Computed values

Formula & Space group & System & Theory & Volume per atom [Å³ per atom] & experiment \\
\hline
KNbO3 & Pm-3m & at 12 GPa & WC & 12.0 & KNbO3 (P4mm) at ambient pressure: volume 12.98 Å³/atom (diffraction) \\